Q: What does LDA (VWN) give for ScZr4TiGe4 (space group P4/m)?
A: The density of states N(E) averaged over approximately EF ± 0.2 eV is 0.994 states/eV per atom.

Task: estimate the DFT-LDA result for tetragonal RhGa2 (space group P4/mmm, tetragonal).
Answer: average volume per atom 16 A^3/atom

Q: What does DFT (PBEsol) give for tetragonal ScPtAu2 (space group P4/mmm, tetragonal) (lattice parameters set to ScPtPd2 values)?
A: The incompressibility is 265 GPa.

Task: estimate the DFT-LDA result for Ta4Pd3Au (space group Pm) (+1% biaxial strain in the (100) plane).
Answer: computed band-gap energy 0.0 eV

Task: estimate the AM05 result for tetragonal Ti4RuPd (space group P4/mmm, tetragonal).
Answer: density of states N(E) averaged over approximately EF ± 0.2 eV 0.709 states/eV per atom

Q: What does BLYP give for hexagonal HfPtSi (space group P-62m, hexagonal)?
A: The average volume per atom is 17 A^3/atom.
Experiment gives HfPtSi (Pnma) a volume of 15.91 Å³/atom (diffraction).

Q: What does mBEEF give for tetragonal Mg2SeS (space group P-4m2, tetragonal) (uniaxially strained by -3% along [100])?
A: The electron effective mass m* is 0.30 m₀.

Q: What does PET-OMat-S+D3(BJ) (machine-learned potential) give for Al4AsSb3 (space group Pc)?
A: The heat of formation is -0.1 eV atom⁻¹.

Task: estimate the r2SCAN meta-GGA result for tetragonal YFe2GeP (space group I4mm, tetragonal).
Answer: average volume per atom 15 A^3/atom

Task: estimate the DFT (PBEsol) result for orthorhombic Au3AgIn3Sb2 (space group F222, orthorhombic).
Answer: average volume per atom 23 A^3/atom

Task: estimate the PET-MAD-S 1.6 (machine-learned potential) result for CdZnSeTe (space group P4/nmm).
Answer: average volume per atom 23 A^3/atom

Task: estimate the DFT (PBEsol) result for YLuN2 (space group P-3m1).
Answer: average volume per atom 14 A^3/atom

Q: What does PBEsol+SOC give for MgMnCu2N (space group P4/mmm)?
A: The density of states N(E) averaged over approximately EF ± 0.4 eV is 0.399 states/eV per atom, the highest spin magnetic moment among all atomic sites is 2.574 Bohr magnetons and the magnitude of the largest atomic orbital magnetic moment is 0.032 Bohr magnetons.

Q: What does r2SCAN meta-GGA give for MgSiO3 post-perovskite (space group Cmcm, orthorhombic) (uniaxially strained by +2.4% along [100]) (remark: doubtful)?
A: The harmonic mean of the directional hole effective masses is 1.567 m₀.

Q: What does PBEsol+DMFT give for trigonal TiSn3S8 (space group P3m1, trigonal) (uniaxially strained by -1% along [1-100])?
A: The largest long-lived d-shell local moment in the paramagnetic state is 0.000 Bohr magnetons and the largest instantaneous d-electron local moment is 1.415 Bohr magnetons.

Q: What does r2SCAN meta-GGA give for In2HfBr2I4 (space group C2/m) (-1.5% biaxial strain in the (100) plane)?
A: The electron effective mass m* is 1.05 m₀.

Task: estimate the PBE0 result for Cd2Zn3S3Se2 (space group R3m).
Answer: computed minimum direct band gap 2.972 eV

Q: What does optPBE-vdW give for rhombohedral La2SnBr2 (space group R-3m, rhombohedral)?
A: The average volume per atom is 37 A^3/atom.

Q: What does HSE06 hybrid DFT give for monoclinic V10CuAu (space group C2/m, monoclinic)?
A: The average volume per atom is 13 A^3/atom.

Q: What does vdW-DF-cx give for HfAlGe (space group Cmcm) (remark: doubtful: it includes the strain energy of another functional's geometry)?
A: The heat of formation is -0.5 eV atom⁻¹.

Task: estimate the HSE06 hybrid DFT result for hexagonal YC (space group P-6m2, hexagonal).
Answer: density of states N(E) averaged over approximately EF ± 0.2 eV 0.527 states/eV per atom, Fermi-surface average of vF 5.140 10⁵ m/s and relative energy vs. the Cmcm polymorph 465.3 meV/atom

Task: estimate the vdW-DF3-opt2 result for tetragonal Ti4ZnRh (space group P4/nmm, tetragonal) (uniaxially strained by +1.5% along [110]).
Answer: density of states N(E) averaged over approximately EF ± 0.4 eV 0.776 states/eV per atom

Q: What does r2SCAN meta-GGA give for monoclinic TaNbO5 (space group Pm, monoclinic) (ε_biax = +2.4% in the (001) plane, all other strains zero)?
A: The mean in-plane stress σ∥ (positive = tensile) is 12.41 GPa.

Q: What does r2SCAN meta-GGA give for tetragonal Fe2Co5Ni (space group I4/mmm, tetragonal) (uniaxially strained by -2% along [001])?
A: The total magnetic moment per atom is 1.9 Bohr magnetons per atom.